Calculated properties

formula; symmetry; case; method; remark; result; measured
SiO2; P-3m1; -; HSE06+D3(BJ); -; calculated lowest direct band-gap energy E_dir 8.906 eV; SiO2 (P42/mnm): optical gap 8.75 eV (single crystal, 290 K, optical absorption threshold)
SnZnSe₂; R3m, no. 160; -; DFT-LDA; -; calculated lowest direct band-gap energy E_dir 0.458 eV; -
Mg2CdZn2S5; R3m; -; DD-RSH-CAM+SOC; -; calculated lowest direct band-gap energy E_dir 3.734 eV; -
RbKSc₂S₄; P6̄m2, no. 187; -; HLE17; -; calculated lowest direct band-gap energy E_dir 2.608 eV; -
HgCd₆SeTe₆; R3m, no. 160; -; r²SCAN0; -; calculated lowest direct band-gap energy E_dir 1.493 eV; -
AlZrCN; R3m, no. 160; -; hybrid DFT (HSE06); -; calculated lowest direct band-gap energy E_dir 2.156 eV; -
Bi₂ScO₄F; C2/m, no. 12; on the lattice of Bi2TlO4F; PBE0; -; calculated lowest direct band-gap energy E_dir 4.499 eV; -
RbMgH₂F; P4/mmm, no. 123; +2.25% uniaxial strain along [110], other dimensions held; DFT (PBEsol); -; calculated lowest direct band-gap energy E_dir 3.507 eV; -
K₂Na₂TiTe₄; C222, no. 21; +2% biaxial strain in the (100) plane; hybrid DFT (HSE06); -; "calculated lowest direct band-gap energy E_dir 2.267 eV; energy difference ΔE with respect to the unstrained lattice 1.397 meV atom⁻¹; direction-averaged in-plane stress σ_ip (positive for tension) 0.263 GPa"; -
Ba₂BiI; R3̄m, no. 166; -; hybrid DFT (HSE06); -; "calculated lowest direct band-gap energy E_dir 1.572 eV; hole effective mass (harmonic mean over directions) 0.556 m_e"; -
LaRhF₆; R3̄, no. 148; on the lattice of YRhF6; r²SCAN-L; doubtful: it relaxed to a cell whose proportions differ from the given one's by over 8%; calculated lowest direct band-gap energy E_dir 2.369 eV; -
SrZnSb; C2/m; -; hybrid DFT (HSE06); -; calculated lowest direct band-gap energy E_dir 0.985 eV; -
YSc₂InN₄; P4mm, no. 99; +2.25% biaxial strain in the (001) plane, other dimensions held; DFT (r2SCAN); -; calculated lowest direct band-gap energy E_dir 0.851 eV; -
BaSnTe₂; R3̄m, no. 166; -; hybrid DFT (HSE06); -; calculated lowest direct band-gap energy E_dir 1.804 eV; -
WO₃; Pm3̄m, no. 221; +2.25% shear strain between [001] and [110]; hybrid DFT (HSE06); -; "calculated lowest direct band-gap energy E_dir 2.779 eV; energy difference ΔE with respect to the unstrained lattice 1.676 meV atom⁻¹; tangential stress 1.765 GPa"; unstrained WO3 (P21/c): smallest direct gap 3.5 eV (direct optical gap, photoelectrochemical)
Al₅PBi₂Sb₂; R3m, no. 160; -0.8% biaxial strain in the (0001) plane; hybrid DFT (HSE06); -; calculated lowest direct band-gap energy E_dir 0.429 eV; -
half-Heusler TaIrGe; -; on the lattice of TaIrSi; RS-DDH; -; calculated lowest direct band-gap energy E_dir 2.020 eV; -
Pb6S5Se; C2/m; -; hybrid DFT (HSE06); -; calculated lowest direct band-gap energy E_dir 0.725 eV; -
Al₅P₃Se₃; Pmm2, no. 25; -; hybrid DFT (HSE06); -; calculated lowest direct band-gap energy E_dir 1.825 eV; -
PtHgF₆; R3̄, no. 148; -; GW (G0W0@r²SCAN); -; calculated lowest direct band-gap energy E_dir 4.390 eV; -
ZnO; -; +3% shear strain between [1-100] and [11-20]; hybrid DFT (HSE06); -; "calculated lowest direct band-gap energy E_dir 2.471 eV; energy difference ΔE with respect to the unstrained lattice 1.536 meV atom⁻¹; tangential stress 1.376 GPa"; unstrained ZnO (wurtzite, P63mc): band gap 3.4 eV (300 K)
wurtzite GaAs; P6₃mc, no. 186; -1.5% biaxial strain in the (11-20) plane; hybrid DFT (HSE06); -; "calculated lowest direct band-gap energy E_dir 1.254 eV; energy difference ΔE with respect to the unstrained lattice 5.245 meV atom⁻¹; direction-averaged in-plane stress σ_ip (positive for tension) -2.474 GPa"; unstrained GaAs (F-43m): band gap 1.42 eV (298 K, direct)
BaHBrCl; Pm, no. 6; -0.5% biaxial strain in the (001) plane; sX-LDA; -; calculated lowest direct band-gap energy E_dir 5.787 eV; -
NaTlFe₂O₄; C2, no. 5; -; mTASK; -; calculated lowest direct band-gap energy E_dir 2.778 eV; -
C₂ZnN₂S₂; P2₁/c, no. 14; -; DFT-LDA; -; calculated lowest direct band-gap energy E_dir 3.009 eV; -
AgCdInSe3; Cm; -; HISS+SOC; -; calculated lowest direct band-gap energy E_dir 1.077 eV; -
BaSr₅SSe₃Te₂; Cm, no. 8; -0.8% uniaxial strain along [100]; hybrid DFT (HSE06); -; "calculated lowest direct band-gap energy E_dir 2.732 eV; energy difference ΔE with respect to the unstrained lattice 0.518 meV atom⁻¹; uniaxial normal stress (compression negative) -0.628 GPa"; -
NaHS; I4/m; -; DFT-LDA; -; calculated lowest direct band-gap energy E_dir 2.699 eV; -
HgZn₃Se₂Te₂; P3m1, no. 156; -; r²SCAN+rVV10; doubtful: the gap is so narrow that the bands may be crossed or inverted; calculated lowest direct band-gap energy E_dir 0.061 eV; -
Ba2Y2O5; C2/m; -; BEEF-vdW; -; calculated lowest direct band-gap energy E_dir 3.234 eV; -
HfZrSn₂S₈; C2/m, no. 12; -; hybrid DFT (HSE06); -; calculated lowest direct band-gap energy E_dir 1.205 eV; -
TiSiC₂; P3m1, no. 156; at 6 GPa; WC; -; calculated lowest direct band-gap energy E_dir 1.019 eV; -